First-principles data

PBEsol run on trigonal HfTi2MoN4 (P3m1), under 1.5 GPa finished: density of states N(E) averaged over approximately EF ± 0.2 eV = 0.562 states/eV per atom
rSCAN run on monoclinic TiNb2TaC4 (P2/m) finished: density of states N(E) averaged over approximately EF ± 0.2 eV = 0.337 states/eV per atom
r2SCAN run on Cs2ClBr (P4/mmm), +3% biaxial strain in the (001) plane finished: average electron effective mass = 0.35 m_e
PET-OMat-S (machine-learned potential) run on tetragonal NaNiFeAs2 (I-4m2) finished: wavenumber of the lowest-lying optical phonon at the Brillouin zone centre (negative if imaginary) = 122.2 1/cm
PBE run on Ni2AsSb (P-6m2) finished: volume per atom = 16.4 Å^3/atom
GLLB-SC run on trigonal Pd3P2S8 (P-3m1), [1-100] axis strained uniaxially by +3% finished: average electron effective mass = 1.17 m_e
PBEsol run on Zr3NbC4 (R-3m), -1% biaxial strain in the (0001) plane finished: volume per atom = 12.1 Å^3/atom
PET-OMAD-S (machine-learned potential) run on SrAl2PbO6 (P4/mmm), at 3 GPa finished: volume per atom = 10.5 Å^3/atom
PBEsol run on tetragonal NaGaTe2 (I-42d), with the lattice vectors of AgGaTe2 finished: mean distance to the closest neighbouring atom = 2.625 Å, ⟨d⟩ from the Na site to its 4 NNs = 2.830 Å
GW (G0W0@PBE) run on trigonal TiSnS4 (P-3m1) finished: computed Eg^dir = 1.569 eV
PBEsol run on zinc-blende InSb finished: volume per atom = 34.7 Å^3/atom [experiment: volume = 33.98 Å³/atom (diffraction)]
MACE-MPA-0 (machine-learned potential) run on Sr2CoMnO5 (P4/mmm) finished: volume per atom = 13.1 Å^3/atom
r2SCAN run on 4H-GeC (remark: without LO-TO splitting) finished: ω_max(Γ) = 783 1/cm
PET-OMat-S (machine-learned potential) run on rhombohedral ZnSnN2 (R-3m), with the lattice vectors of ZnGeN2 finished: wavenumber of the lowest-lying optical phonon at the Brillouin zone centre (negative if imaginary) = 142.9 1/cm
HSE06@PBE run on SnSe, two-dimensional structure finished: E_vac − E_VBM = 4.60 eV
LDA run on La2Ni2In (P4/mbm) finished: density of states N(E) averaged over approximately EF ± 0.2 eV = 0.654 states/eV per atom
PBE run on wurtzite CdS (P63mc) finished: a = 4.200 Å, lattice constant c = 6.836 Å, density ρ = 4.594 g/cm^3, mean distance to the closest neighbouring atom = 2.568 Å [experiment: a = 4.16, c = 6.76 Å (wurtzite, 300 K), density = 4.82 g/cm³ (hexagonal, 298 K)]
LDA run on pyrite-type FeTe2 finished: ΔHf = -0.11 eV per atom [experiment: FeTe2 (Pnnm): formation enthalpy = -17.2 kcal/mol, or -0.249 eV/atom (298 K)]
PBE run on orthorhombic Mn2PtNi5 (Pmmm), [100] axis strained by +2%, remaining dimensions unchanged finished: magnetic moment = 1.18 μ_B/atom
PW91 run on NiAs-type IrSn (P63/mmc) finished: volume per atom = 20.1 Å^3/atom [experiment: volume = 19.05 Å³/atom (diffraction)]
rev-vdW-DF2 run on InBNSb (Pmm2) finished: volume per atom = 18.8 Å^3/atom
PBE run on monoclinic WAs2 (C2/m), [100] axis strained uniaxially by +3% finished: longest As bond length in the first coordination shell = 3.023 Å, mean transverse normal strain = -0.610 %
PBEsol run on hexagonal Nb2SeS (P-6m2) (remark: doubtful: it includes the strain energy of another functional's geometry) finished: ΔHf = -0.85 eV per atom
SevenNet-0 (machine-learned potential) run on LiTlF4 (R-3m) finished: ΔHf = -2.11 eV per atom
PBEsol run on orthorhombic Ta2NbWAl12 (Pmmm) finished: wavenumber of the lowest-lying optical phonon at the Brillouin zone centre (negative if imaginary) = 105.4 1/cm
HSE06@PBE run on rhombohedral CdSnO3 finished: computed Eg = 2.68 eV [experiment: band gap = 3.07 eV (ilmenite)]
LDA run on monoclinic SnCdSi2O6 (C2/c) finished: hole effective mass (harmonic mean over directions) = 1.310 m_e
PBEsol run on WMoO6, two-dimensional structure (remark: doubtful) finished: E_vac − E_VBM = 7.98 eV
B3LYP run on Sn2S3Se (P3m1) finished: computed Eg^dir = 2.197 eV
LDA run on tetragonal Sr2ZrRuO6 (I4/m), +4.5% isotropic strain within the (001) plane finished: density of states N(E) averaged over approximately EF ± 0.2 eV = 0.340 states/eV per atom, spin polarization near EF = -55.72 %, largest atomic spin magnetic moment = 1.297 μ_B
PBE run on W2MoSi6 (C222) finished: a = 4.612 Å, b-axis length = 7.998 Å, lattice constant c = 6.633 Å, density ρ = 8.580 g/cm^3, mean distance to the closest neighbouring atom = 2.572 Å, d_min(W–first shell) = 2.588 Å
PBE0 run on monoclinic LuScSi2O7 (C2) finished: computed Eg = 7.40 eV